| Compound | Space group | Case | lab value | Theory | Remark | Result |
|---|---|---|---|---|---|---|
| TiTaVSi6 | P2 | - | - | MACE-MPA-0 (machine-learned potential) | without LO-TO splitting | highest zone-center phonon frequency 409 cm⁻¹ |
| orthorhombic MgHf2O5 | #63 | +0.75% [001] uniaxial strain | - | GGA-PBEsol | - | lattice constant a 3.930 Å; lattice constant b 10.24 Å; lattice constant c 10.44 Å; density 7.296 g/cm³; mean distance to the nearest neighbour 2.009 Å; shortest distance from Mg to its first shell of neighbours 2.001 Å |
| monoclinic NaFeO2 | #12 | (100) in-plane biaxial strain of -0.5% | unstrained NaFeO2 (R-3m): saturation moment per atom = 1.25 μB (in a saturating field, pulsed-field magnetization to 25 T) | SCAN | - | net magnetic moment 0.0 μB per atom |
| orthorhombic Si2N2O | #36 | +2.4% (010) biaxial strain, out-of-plane dimension fixed | - | GGA-PBEsol | - | hole mass (harmonic mean over directions) 1.874 m_e; energy relative to the unstrained cell 15.54 meV/atom; mean in-plane stress, positive in tension 8.878 GPa |
| trigonal YInN2 | #164 | - | - | PET-OMat-S (machine-learned potential) | without LO-TO splitting | highest zone-center phonon frequency 562 cm⁻¹ |
| Al6P5As | Pm | - | - | GGA-PBEsol | - | lattice constant a 6.740 Å; lattice constant b 3.895 Å; lattice constant c 9.533 Å; density 2.599 g/cm³; mean distance to the nearest neighbour 2.373 Å; β of the conventional cell 90.03 ° |
| SiSn | Cm | +1% biaxial strain in the (001) plane | - | MACE-MPA-0+D3(BJ) (machine-learned potential) | - | volume 27 Å³ per atom |
| orthorhombic CdZn3O4 | #38 | (001) in-plane biaxial strain of -1% | - | GGA-PBE | - | volume 13 Å³ per atom |
| hexagonal WReS2Te2 | #187 | - | - | DFT-LDA | - | density of states within about 0.2 eV of the Fermi level 0.330 states/eV per atom |
| orthorhombic SnSe | #62 | (100) in-plane biaxial strain of -1.2% | - | rev-vdW-DF2 | - | longest distance from Sn to its first shell of neighbours 2.828 Å; strain normal to the (100) plane 0.519 % |
| orthorhombic ZrVSi4 | #22 | - | - | GGA-PBE | - | density of states within about 0.2 eV of the Fermi level 0.297 states/eV per atom |
| VRe4 | Fmmm | - | - | r2SCAN+rVV10 | doubtful: it includes the strain energy of another functional's geometry | formation energy 0.0 eV per atom |
| rock-salt HfN | #225 | - | bulk modulus = 306 GPa (rock salt) | RPBE | - | bulk modulus 258 GPa |
| monoclinic SnGeSi | #8 | (100) in-plane biaxial strain of +2.4% | - | GFN1-xTB (tight binding) | - | energy relative to the unstrained cell 8.126 meV/atom; mean in-plane stress, positive in tension 2.080 GPa |
| monoclinic Sn4SSe7 | #6 | - | - | r2SCAN+D3(BJ) | - | volume 26 Å³ per atom |
| hcp Li | P63/mmc | +3.6% shear strain between [11-20] and [1-100] | - | RPBE | without LO-TO splitting | highest zone-center phonon frequency 323 cm⁻¹ |
| hexagonal BaSrV2O6 | #187 | alternating spin-up and spin-down (0001) planes | - | GGA-PBEsol | - | net magnetic moment 0.0 μB per atom |
| rhombohedral AlGaO3 | #161 | - | - | GLLB-SC | - | mean electron effective mass 0.38 electron masses |
| rhombohedral CaBa3O8 | #148 | - | - | DFT-LDA | - | density 4.989 g/cm³; mean distance to the nearest neighbour 1.802 Å; lattice constant a 8.242 Å; lattice constant c 9.846 Å; mean distance from the Ba site to its 6 nearest neighbours 2.669 Å |
| cubic Bi | #229 | external pressure of 0.5 GPa | Bi (I, R-3m) at ambient pressure: bulk modulus = 31.5 GPa | GGA-PBE | - | bulk modulus 55 GPa |
| antifluorite Na2Se | - | -2% [001] uniaxial strain | - | DFT-LDA | - | energy relative to the unstrained cell 1.280 meV/atom; uniaxial stress, positive in tension -0.829 GPa |
| hexagonal InGa2As3 | #186 | - | - | PET-OMat-S (machine-learned potential) | - | formation energy -0.3 eV per atom |
| BiSbSe3 | - | ultrathin sheet | - | GGA-PBE | - | mean electron effective mass 0.11 electron masses |
| full-Heusler Co2MnGa | - | - | ordered moment = 3 μB (L21, for Mn) | RPBE | - | density of states within about 0.2 eV of the Fermi level 0.636 states/eV per atom; mean Fermi velocity 1.930 10⁵ m/s; spin polarisation near the Fermi level 57.44 %; largest spin moment on one atom 2.741 μB |